Computed values

| crystal | symmetry | system | method | remark | result | measured |
|---|---|---|---|---|---|---|
| Nb5Ru3(110) slab | P4/mmm, no. 123 | 11.2 Å thick | HSE | doubtful: it includes the strain energy of another functional's geometry | surface energy 2.35 J m⁻² | - |
| Ti2Pd3In | P-3m1, no. 164 | - | AM05 | - | mean density of states in a window of roughly ±0.4 eV centred on EF 0.966 states/eV per atom | - |
| Rb2KAs | P63/mmc | - | HSE | - | calculated E_gap 0.47 eV | - |
| CdHg2SeO6 | P-1, no. 2 | - | r²SCAN | - | a 6.916 Å; unit-cell parameter b 7.197 Å; c 7.536 Å; crystal density 7.351 g/cc; average nearest-neighbour interatomic distance 1.856 Å; minimum distance between any two atoms 1.633 Å | a = 6.91, b = 7.179, c = 7.456 Å (diffraction, on the paper's own axes) |